[PET-OMAD-S (machine-learned potential)] rhombohedral Pb₄Se₂SnTe₃ (space group R3m): average volume per atom = 30.9 Å3/atom
[GAM] tetragonal Ba₂OP₂Pb₂ (space group I4/mmm): G_H = 23.29 GPa, Hill-averaged Young's modulus = 58.77 GPa, stiffness matrix element C11 = 84.70 GPa, stiffness matrix element C12 = 21.39 GPa, stiffness matrix element C13 = 21.42 GPa, stiffness matrix element C33 = 73.31 GPa
[r²SCAN] rhombohedral B₂V (space group R3̄m), under uniaxial strain of -0.8% in the [0001] direction: a-axis lattice constant = 2.936 angstrom, cell parameter along the c axis = 19.86 angstrom, D_calc = 4.877 g/cm3, average nearest-neighbour interatomic distance = 1.870 angstrom, minimum first-shell distance around B = 1.696 angstrom, distance from boron to the furthest atom in its first coordination sphere = 1.792 angstrom [experiment: unstrained B2V (P6/mmm): density = 5.05 g/cm³]
[PBEsol] tetragonal BaGa₃Ru (space group I4mm) (remark: without LO-TO splitting): highest Γ-point phonon frequency = 253 1/cm
[SevenNet-l3i5 (machine-learned potential)] rhombohedral LuNaO₆Sb₂ (space group R3): G_H = 34.60 GPa, Hill-averaged Young's modulus = 85.20 GPa, stiffness matrix element C11 = 162.5 GPa, stiffness matrix element C12 = 68.07 GPa, stiffness matrix element C13 = 22.10 GPa, stiffness matrix element C33 = 43.88 GPa
[WC] monoclinic MoRh (space group P2₁/m), in the unit cell of TaRh: D(E) averaged from about 0.2 eV below to about 0.2 eV above E_F = 0.918 states/eV per atom, ⟨v_F⟩ = 4.161 10⁵ m/s
[PET-OMAD-S (machine-learned potential)] tetragonal AuCu₅In₂ (space group I4/mmm): average volume per atom = 14.4 Å3/atom
[PBEsol] rhombohedral InLaS₂ (space group R3m): min. optical phonon freq. at Γ (imag. as negative) = 44.07 1/cm
[PBEsol] BeZnTe2 (space group P-4m2), -0.75% uniaxial strain along [001] (remark: without LO-TO splitting): highest Γ-point phonon frequency = 478 1/cm
[GFN1-xTB (tight binding)] orthorhombic Pb₃SeTe₂ (space group Immm), (001) in-plane biaxial strain of +1%: strain energy = 3.132 meV per atom, mean in-plane stress (negative in compression) = 1.709 GPa
[r²SCAN] tetragonal NbO₆SnSr₂ (space group I4/m): D(E) averaged from about 0.2 eV below to about 0.2 eV above E_F = 0.284 states/eV per atom
[PBEsol] rhombohedral ordered Hg₀.₄Zn₀.₆S₀.₄Te₀.₆ (space group R3m): average volume per atom = 26.8 Å3/atom
[GFN1-xTB (tight binding)] trigonal SSeW (space group P3m1) (remark: doubtful: it relaxed to a cell whose proportions differ from the given one's by over 8%): average volume per atom = 17.9 Å3/atom
[PET-MAD-S 1.6 (machine-learned potential)] Pd7Hg (space group Fm-3m): min. optical phonon freq. at Γ (imag. as negative) = 91.83 1/cm
[PBE0-1/3+SOC] Mg2SeTe (space group I-42d), +1.2% biaxial strain in the (001) plane: theoretical lowest direct bandgap = 4.141 eV
[AFQMC] CaBeZnTe3 (space group P3m1): cohesive energy E_c = 3.061 eV per atom
[MACE-MPA-0+D3(BJ) (machine-learned potential)] YGaAl2N4 (space group Pmm2), +2.4% uniaxial strain along [010] (remark: without LO-TO splitting): highest Γ-point phonon frequency = 687 1/cm
[r²SCAN] tetragonal InN₄Sc₂Y (space group I4/mmm), under uniaxial strain of -1% in the [110] direction: a-axis lattice constant = 4.653 angstrom, cell parameter along the c axis = 9.296 angstrom, D_calc = 5.770 g/cm3, average nearest-neighbour interatomic distance = 2.322 angstrom, minimum first-shell distance around Sc = 2.324 angstrom, distance from scandium to the furthest atom in its first coordination sphere = 2.327 angstrom
[HSE06] Cd2HgZnS4 (space group Pmm2): ΔE_f = -0.69 eV per atom
[HSE06] trigonal BaBr₆Ca₂ (space group P3̄1m), under uniaxial strain of +1.2% in the [0001] direction (remark: without LO-TO splitting): highest Γ-point phonon frequency = 206 1/cm
[PBEsol] BaZn4Ge2Si (space group P4/mmm): theoretical E_gap = 0.00 eV
[SOGGA] Au4Si (space group I-42m) (remark: doubtful: it includes the strain energy of another functional's geometry): ΔE_f = -0.04 eV per atom
[PBEsol] Pb3CdTe4 (space group C2/m) (remark: doubtful: the gap is so narrow that the bands may be inverted): electron band mass = 0.16 m0
[r²SCAN] trigonal In₃N₂P (space group P31m): ΔE_f = -0.06 eV per atom
[r²SCAN+D3(BJ)] tetragonal ordered SrGe₀.₅Si₀.₅N₂ (space group I4̄): min. optical phonon freq. at Γ (imag. as negative) = 135.8 1/cm, direction-averaged optical dielectric constant = 4.984, mean long-wavelength refractive index = 2.232, birefringence (n_e − n_o) = -0.092
[r²SCAN+D3(BJ)] GeBiTe3 (space group R-3), +4.5% uniaxial strain along [1-100]: mean strain normal to the load axis = -1.509 %
[PBEsol] orthorhombic Co₅Ge₄Ir₂Ni (space group Fmm2): magnetic moment per atom = 0.45 μB per atom
[HSE12] tetragonal Ga₂Te₅ (space group I4/m), uniaxial ε_[100] = +2.25%, ε_⊥ = 0: theoretical lowest direct bandgap = 1.969 eV, strain energy = 1.967 meV per atom, uniaxial stress σ (positive in tension) = 0.833 GPa [experiment: Ga2Te5 (I4/m): smallest direct gap = 1.36 eV (film, optical absorption corrected for scattering)]
[PBEsol] monoclinic ordered MgSb₁.₅As₀.₅ (space group C2): ΔE_f = -0.19 eV per atom
[PBEsol] rhombohedral CoNiPt₂Si₂ (space group R3m), (0001) in-plane biaxial strain of +1.5%: min. optical phonon freq. at Γ (imag. as negative) = 106.1 1/cm
[MVS] BaAl2Se2Te2 (space group Cccm): directionally averaged hole effective mass (harmonic mean) = 0.713 m0
[PET-MAD-S 1.6 (machine-learned potential)] FrPbF3 (space group R3c) (remark: doubtful): G_H = 19.72 GPa, Hill-averaged Young's modulus = 51.90 GPa, stiffness matrix element C11 = 71.72 GPa, stiffness matrix element C12 = 31.27 GPa, stiffness matrix element C13 = 38.29 GPa, stiffness matrix element C33 = 64.42 GPa